When a neutral Zn vacancy (site 2 of 6) in monoclinic ordered ZnS0.5Se0.5 (#6) (24 atoms per supercell, pure elements as reference) is calculated with DFT (PBEsol), the energy of formation is 3.59 eV. When Mg substituting for Sb in Rb2SbF5 (Cmcm) (1 in 4) is calculated with HSE06 hybrid DFT, the lattice parameter along the a axis is 6.421 Å, the cell parameter along the b axis is 14.74 Å, the length of lattice vector c is 6.720 Å, the average distance from the dopant site to its 5 nearest neighbors is 2.002 Å and the relative change in mean atomic volume is -1.189 %. When rhombohedral Eu1 Rb1 S2(11-20) surface (#166) (4.1-Å-thick slab) is calculated with TM, the net magnetization is 1.50 Bohr magnetons per atom. As measured, As1 S1 U1 (P4/nmm) has a band gap of 0 eV (a metal, no gap). When tetragonal As1 S1 U1 (#129) is calculated with r2SCAN meta-GGA, the theoretical VBM–CBM gap is 0.00 eV.